Calculated properties

With DFT (PBE), we obtain for ordered Al₀.₅In₀.₅ in R3̄m a speed of sound (shear waves, polycrystal) of 1.004 km s⁻¹ and a Debye temperature (elastic) of 121.0 K.
Calculations on ordered Pt₂Ge₀.₂₅Si₀.₇₅ in Pm (on the lattice of Ni8GeSi3) with RPBE yield a density of states within about 0.4 eV of the Fermi energy of 0.273 states/eV per atom.
With DFT (r2SCAN), we obtain for Pb2OF2 in C2/m (remark: doubtful: it includes the strain energy of another functional's geometry) a ΔE_f of -2.0 eV atom⁻¹.
Calculations on Cd₃SSeTe in P3m1 with DFT (r2SCAN) yield a B_0 of 50 GPa.
Calculations on beta-Si₃N₄ in P6₃/m (+1% biaxial strain in the (0001) plane) with GFN1-xTB (tight binding) yield an electron effective mass m* of 1.23 m₀. As measured, Si3N4 (amorphous) has an electron mass of 0.5 m_e (film, approximate value).
With MS2, we obtain for Pb₂ZrRuO₆ in C2/m a net magnetization of 0.2 μB per atom.
With DFT (PBEsol), we obtain for HfWO5 in Pm (-3% biaxial strain in the (010) plane) a maximum first-shell W–neighbour separation r_max of 1.976 Å and an out-of-plane strain normal to (010) of 0.271 %.
Calculations on RbVCl₃ in P6₃/mmc (+1.5% biaxial strain in the (0001) plane) with MACE-MPA-0 (machine-learned potential) (remark: without LO-TO splitting) yield a highest optical phonon frequency at Γ of 252 cm-1.
Calculations on HgZnSSe in P3m1 with DFT-LDA (remark: doubtful: the gap is so narrow that the bands may be crossed or inverted) yield a calculated lowest direct bandgap of 0.031 eV.
Calculations on CdHgSSe in R3m with DFT-LDA yield a lowest zone-center optical phonon frequency (negative if imaginary) of 28.48 cm-1.
Calculations on Zn5S2Se3 in I-4m2 (+1.5% biaxial strain in the (100) plane) with WC yield an electron effective mass m* of 0.10 m₀.
Calculations on ordered Cd₀.₅Zn₀.₅O in P3m1 (-3% uniaxial strain along [0001]) with SevenNet-l3i5 (machine-learned potential) yield an atomic volume of 15 A^3/atom.
Calculations on a sheet of CoCl2 (+1.2% biaxial strain in its plane) with DFT (PBE) yield a mean NN distance of 2.451 Å, a geometric thickness (center to center of the outermost atoms) of 2.612 Å, a shortest Co nearest-neighbour distance of 2.451 Å and a maximum first-shell Co–neighbour separation r_max of 2.451 Å.
Calculations on MnSe in P63/mmc (+1.2% biaxial strain in the (11-20) plane) with DFT (PBEsol) (remark: not the ground state) yield an atomic volume of 18 A^3/atom. In the lab, unstrained MnSe (P63mc) shows a volume of 24.70 Å³/atom (diffraction).
With DFT (PBE), we obtain for Y₃Sc₄N₇ in C2/m (C2/m order with 48% unlike pairs) an atomic volume of 13 A^3/atom.
Calculations on Rb₂ScAgCl₆ in P4/mmm (+3% uniaxial strain along [110]) with DFT (PBE) (remark: doubtful: the result may have an error that comes from the set-up or the analysis) yield an electron effective mass m* of 2.77 m₀.